{"compound": "rock-salt MgSe", "system": "1.5 GPa", "measured": "MgSe (zincblende, F-43m) at ambient pressure: band gap 4.0 eV", "method": "HSE06", "theoretical direct band gap [eV]": 3.719}
{"compound": "MgZnSe2", "space_group": "R3m", "system": "-2.4% biaxial strain in the (0001) plane", "method": "GW (G0W0 from PBE)", "theoretical direct band gap [eV]": 2.961}
{"compound": "ZrS₂", "space_group": "#166", "system": "ε_biax = -1% in the (0001) plane", "method": "PBE0", "theoretical direct band gap [eV]": 3.188}
{"compound": "AgAlS₂", "space_group": "#156", "measured": "AgAlS2 (I-42d): band gap 3.13 eV (single crystal, room-temperature gap)", "method": "HSE06", "theoretical direct band gap [eV]": 2.964}
{"compound": "KNbO₃", "space_group": "#148", "method": "DD-r²SCANH", "theoretical direct band gap [eV]": 6.942}
{"compound": "LiHS", "space_group": "#40", "method": "PBE0", "theoretical direct band gap [eV]": 5.391}
{"compound": "TiGeO₄", "space_group": "#65", "method": "DD-r²SCANH", "theoretical direct band gap [eV]": 3.199}
{"compound": "In₃AlP₂As₂", "space_group": "#38", "system": "[001] axis strained by +1.5%, remaining dimensions unchanged", "method": "DD-r²SCANH", "theoretical direct band gap [eV]": 1.362}